{"compound": "indium monoselenide", "space_group": "Pnnm", "measured": "InSe (R3m): band gap 1.26 eV (300 K, Photoluminescence)", "method": "HSE06", "computed E_gap [eV]": 1.26}
{"compound": "LiSbO3", "space_group": "Pnna", "system": "Mg on Li's site", "method": "a hydrogen-like model (on r²SCAN's band mass)", "remark": "a hydrogen-like estimate", "dopant donor level below the CBM (HSE06) [eV]": 0.04, "deepest defect level from the nearest band edge (HSE06) [eV]": 0.04}
{"compound": "HfZr₂TiSi₆Se₂", "space_group": "P4mm", "method": "r2SCAN", "average volume per atom [Å³ per atom]": 17.5}
{"compound": "Mg3Co2Ga7", "space_group": "C2/c", "system": "(110) surface, no spin", "method": "r2SCAN", "surface energy per unit area [J/m2]": 1.07}
{"compound": "KSrSiTe₃", "space_group": "Cmcm", "method": "r2SCAN", "average volume per atom [Å³ per atom]": 39.3}
{"compound": "CsTbS₂", "space_group": "P6₃/mmc", "method": "r²SCAN+rVV10", "B0 [GPa]": 48}
{"compound": "In₆WO₁₂", "space_group": "R3̄", "system": "neutral O-site vacancy (V_O), in the oxygen-rich limit", "method": "r2SCAN", "defect formation energy [eV]": 3.95}
{"compound": "Al₄Ge₃O₁₂", "space_group": "P2/m", "method": "HSE06 with spin-orbit coupling where it matters, over all directions", "electron effective mass [m_e]": 0.43}